Calculated properties

Crystal & Symmetry & System & expt. & Method & Remark & Result \\
\hline
WVS4 & - & sheet & - & PW91 & doubtful: it includes the strain energy of another functional's geometry & enthalpy of formation -0.85 eV per atom \\
NaCrSe2 (sodium chromium selenide) & R-3m, No. 166 & (11-20)-oriented surface, 5.7 Å film & - & LDA & - & highest spin magnetic moment among all atomic sites 3.225 μ_B \\
SnGe5 & Imm2 & - & - & PET-OMat-S (machine-learned potential) & - & enthalpy of formation 0.02 eV per atom \\
epsilon-FeSi-type NiSi & - & point defect Vac(Ni)^0, 32-atom cell, Si-rich & - & LDA & doubtful: it includes the strain energy of another functional's geometry & E_f 0.39 eV \\
CaCl2-type TiO2 & Pnnm & N substituting for O, under -1.5% of biaxial strain in the (100) plane, 1 in 32 & - & PBE & - & net spin magnetic moment per cell 1 μ_B; highest spin magnetic moment among all atomic sites 0.545 μ_B \\
LuYO3 & Cm & - & - & PBEsol & - & θ_D from elastic constants 396.4 K \\
2H-WSSe & P6_3mc, No. 186 & 2D sheet, 1 layer & - & PBE+D3(BJ) & - & cleavage energy 0.59 J/m² \\
FeIr3 & Pm-3m & neutral Ir vacancy, 32-atom cell & - & PBEsol & doubtful & DOS within ~0.4 eV of E_F 1.105 states/eV per atom; spin polarisation in the vicinity of the Fermi level -0.70 %; net spin magnetic moment per cell 0.278 μ_B; highest spin magnetic moment among all atomic sites 2.288 μ_B \\
MoSTe & - & 2D sheet & - & PBEsol & - & theoretical E_g 0.99 eV \\
Ga2TeSe & - & 2D sheet & - & PBE+D3(BJ) & - & theoretical E_g 1.64 eV \\
HfO2 & Pbca & (001) surface, 5.1 Å film & - & PBEsol & - & γ_surf 1.65 J/m² \\
SnSi3 (tin silicide) & Pmma, No. 51 & - & - & PBE & - & DOS within ~0.4 eV of E_F 0.145 states/eV per atom \\
Ge7C & P-43m, No. 215 & - & - & PBE & - & Vickers hardness predicted by an empirical model 7.395 GPa; longitudinal sound speed in the polycrystalline material 5.111 km s⁻¹; polycrystalline transverse sound velocity 3.054 km s⁻¹; θ_D from elastic constants 367.2 K \\
α-quartz SiO2 (0001) & - & 5.5 Å film & SiO2 (phase not stated): electron affinity = 0.9 eV & PBEsol & - & electron affinity χ 4.78 eV \\
Th-Rh-Al compound ThRhAl & P-62m, No. 189 & - & - & r2SCAN+SOC & - & DOS within ~0.2 eV of E_F 0.579 states/eV per atom \\
AuInSe2 (gold indium selenide) & R3m, No. 160 & - & - & PBE & - & DOS within ~0.2 eV of E_F 0.198 states/eV per atom; mean magnitude of the group velocity on the Fermi surface 3.351 10⁵ m/s \\
TiSnSe4 (titanium tin selenide) & P3m1, No. 156 & point defect Sn(i)^0, 24-atom cell & - & r2SCAN+rVV10 & doubtful & net spin magnetic moment per cell 0.336 μ_B; highest spin magnetic moment among all atomic sites 0.268 μ_B \\
α-SnSe & - & 2D sheet, 3 layers & SnSe (orthorhombic (GeS-type, Pnma)): electron affinity = 4.03 eV ((100) face, photoemission plus optical absorption) & HSE06@PBE & - & electron affinity χ 3.48 eV \\
TiSSe & - & P substituting for Se in a sheet, 1 in 12 & - & PBE & - & unit cell dimension a 3.468 Å; thickness excluding van der Waals radii 3.002 Å; average of the 3 shortest interatomic distances from the doping site 2.437 Å; per-atom area change ΔA/A_0 -0.434 % \\
TiBiRu2O6 (titanium bismuth ruthenium oxide) & R3, No. 146 & - & - & PBE & - & unit cell dimension a 5.216 Å; cell length c 15.24 Å; ρ 7.700 g/cm3; average nearest-neighbor distance ⟨d_NN⟩ 2.026 Å; average distance from Ru to its 6 nearest neighbors 2.110 Å \\
Ni-Ag compound Ni3Ag & Pm-3m, No. 221 & - & - & rSCAN & doubtful: it includes the strain energy of another functional's geometry & enthalpy of formation 0.26 eV per atom \\
PbCdSeTe & R3m & neutral Cd vacancy, 28-atom cell, from the pure elements & - & LDA & doubtful: it includes the strain energy of another functional's geometry & E_f 1.59 eV \\
Co2Pd & P-3m1 & (11-20) surface, 6.6 Å film & - & PBE & - & E_vac − E_F 4.54 eV \\
fluorite CdF2 (111) & Fm-3m, No. 225 & 6.2 Å film & CdF2 (fluorite, Fm-3m): electron affinity = 4 eV (single crystal, photoemission yield) & r2SCAN & - & electron affinity χ 4.62 eV \\
Sr2ZrRuO6 (strontium zirconium ruthenium oxide) & I4/m, No. 87 & - & - & r2SCAN & - & DOS within ~0.4 eV of E_F 0.253 states/eV per atom; spin polarisation in the vicinity of the Fermi level -99.69 %; highest spin magnetic moment among all atomic sites 1.462 μ_B \\
BaPbTi2O6 (barium lead titanium oxide) & Imm2, No. 44 & point defect Vac(O)^0 (site 3 of 3), 30-atom cell & - & HSE06 & - & theoretical largest energy gap near the Fermi level 2.332 eV; theoretical E_LUMO − E_HOMO 0.950 eV \\
TiTaSiGe (100) & Pmn2_1, No. 31 & 3.5 Å film & - & revPBE & - & theoretical E_g 0.00 eV \\
Ga2Te5 (gallium telluride) & I4/m, No. 87 & point defect Ge(Ga), 1 in 8 & - & r2SCAN & - & substitution energy E_sub 1.42 eV \\
Rb3Mn2Cl7 (rubidium manganese chloride) & I4/mmm, No. 139 & point defect O(Cl) (site 3 of 3), 7.14% O & - & PBE & doubtful & highest spin magnetic moment among all atomic sites 3.744 μ_B \\
BiSbSe2Te & C2/m, No. 12 & - & - & SevenNet-0+D3(BJ) (machine-learned potential) & - & enthalpy of formation -0.29 eV per atom \\
zircon-type ZrSiO4 (110) & - & 7.0 Å film & - & HSE06@PBE & - & electron affinity χ 2.84 eV \\
Mo (111) & - & 12.8 Å film & - & PBE & - & DOS within ~0.2 eV of E_F 0.850 states/eV per atom \\